formula; symmetry; case; experimental value; functional; remark; result
YScAu₂Ga₂; P-3m1; -; -; r2SCAN+SOC; -; volume per atom 19.5 Å³ per atom
CdI2-type SiS2; P-3m1; +3% biaxial strain in the (0001) plane; -; MACE-MPA-0+D3(BJ) (machine-learned potential); -; "total energy per atom referenced to zero strain 26.39 meV per atom; ⟨σ∥⟩ (tension positive) 7.096 GPa"
ZrGeO4; I41/a; -0.8% biaxial strain in the (100) plane; unstrained ZrGeO4 (I41/a): volume 10.41 Å³/atom (diffraction); GGA-PBEsol; -; volume per atom 10.3 Å³ per atom
CsSbO2; C2/c; on the lattice of RbSbO2; -; DD-PBE0; -; calculated VBM–CBM gap 4.08 eV
TlInO₂; R-3m; -; -; evGW0@PBEsol; -; calculated direct band gap 1.464 eV
elemental fluorine; R-3m; P = 2 GPa; -; LDA; doubtful: the pseudopotential, basis or grid may have caused an error; calculated VBM–CBM gap 1.72 eV
Zn8PdPt; P4/m; -; -; MACE-MPA-0 (machine-learned potential); -; E_f -0.30 eV atom⁻¹
Sc3NiAl3Si2; P-62m; -; -; GGA-PBEsol; -; "lowest q = 0 optical phonon frequency ν_opt (minus sign if imaginary) 171.1 cm⁻¹; ab-plane electron-phonon resistivity at 300 K 24.81 μΩ cm; ρph(300 K) along c 45.10 μΩ cm; electron-phonon coupling constant λ 0.310; mean free path of electrons at 300 K 7.497 nm"
LiZn₂GaCd; I-4m2; -; -; GGA-PBEsol; -; E_f 0.03 eV atom⁻¹
Al₅P₂As₂Bi; R3m; (0001) in-plane biaxial strain of -1%; -; r²SCAN; -; volume per atom 23.1 Å³ per atom
ordered In₀.₆Al₀.₄As; Imm2; -; -; MVS; -; average electron effective mass 0.13 m₀
B1 rubidium iodide; -; -; band gap 6.3 eV (rock salt, mostly low-temperature values); HSE06; -; calculated direct band gap 4.925 eV
InMnVH6; P312; -; -; r²SCAN; doubtful: the cell isn't fully relaxed; compression modulus 30 GPa
Na₂HgGeTeSSe₂; P1; -; -; PET-OMAD-S (machine-learned potential); without LO-TO splitting; ω_max(Γ) 359 cm⁻¹
ordered InP₀.₇₅As₀.₂₅; R-3m; -; -; HSE06; -; lowest q = 0 optical phonon frequency ν_opt (minus sign if imaginary) 49.54 cm⁻¹
Ca₃SSe₂; P-3m1; -; -; HSE06; -; calculated VBM–CBM gap 3.07 eV
Rh₂Co₄AlGa₅; I4/mmm; -; -; SevenNet-l3i5 (machine-learned potential); -; E_f -0.48 eV atom⁻¹
Cs₄Ca₂MgZnAs₄; I-42m; -; -; HISS; -; calculated VBM–CBM gap 1.88 eV
PdCuAsS; P4/nmm; -; -; MACE-MPA-0 (machine-learned potential); -; E_f -0.10 eV atom⁻¹
zinc-blende ZnS; -; ε_[001] = -2%, uniaxial; "unstrained ZnS (wurtzite, P63mc): size of the birefringence 0.02; unstrained ZnS (zincblende, F-43m): electronic permittivity 5; unstrained ZnS (β, cubic, F-43m): refractive index 2.368 (single crystal, at 589 nm)"; r²SCAN; -; "lowest q = 0 optical phonon frequency ν_opt (minus sign if imaginary) 273.1 cm⁻¹; mean electronic dielectric constant ε∞ 5.435; isotropically averaged refractive index n(λ → ∞) 2.331; optical birefringence (extraordinary minus ordinary) -0.022"
Sc₂InN₃; P-3m1; P = 4 GPa; -; r²SCAN; -; dilatation ΔV/V -1.873 %
ZrNbGe₂Sb₂; P4mm; -; -; MACE-MPA-0 (machine-learned potential); -; "GH 90.51 GPa; aggregate Young's modulus Y (VRH) 224.4 GPa; elastic constant C11 242.1 GPa; elastic constant C12 102.5 GPa; elastic constant C13 88.79 GPa; elastic constant C33 249.2 GPa"
BaHfP₂; C2/m; -; -; SevenNet-l3i5 (machine-learned potential); -; volume per atom 25.0 Å³ per atom
ordered SiSe₁.₇₅S₀.₂₅; P3m1; -; -; rVV10; -; volume per atom 21.9 Å³ per atom
Sr₄ZnTl; P4/mmm; -; -; GGA-PBEsol; -; E_f -0.22 eV atom⁻¹
CsInBr₂; C2/c; -; -; GGA-PBEsol; -; volume per atom 40.6 Å³ per atom
Cd5STe4; R3m; -; -; r²SCAN; -; "lowest q = 0 optical phonon frequency ν_opt (minus sign if imaginary) 21.32 cm⁻¹; directionally averaged lattice thermal conductivity κL at 300 K 3.765 W/m·K; κph(300 K) perpendicular to the c axis 3.836 W/m·K; orientation-averaged phonon thermal conductivity at 300 K for isotopically pure material 3.811 W/m·K"
Li₆InSn; P-6m2; lattice fixed to that of Mg₆InSn; -; optB88-vdW; -; density of electronic states g(E) within roughly 0.2 eV on either side of the Fermi level 0.459 states/eV per atom
Sr₃In₂As₄; C2/m; -; -; HSE06; -; volume per atom 30.9 Å³ per atom
CaLa₂SnO; P4/mmm; -; -; r²SCAN; -; E_f -1.66 eV atom⁻¹
CuAl₂BiSe₂; I-4m2; -; -; PET-OMAD-S (machine-learned potential); without LO-TO splitting; ω_max(Γ) 342 cm⁻¹
LaNiCuGa; R3m; ε_[1-100] = +1.5%, uniaxial; -; HSE06; -; calculated VBM–CBM gap 0.00 eV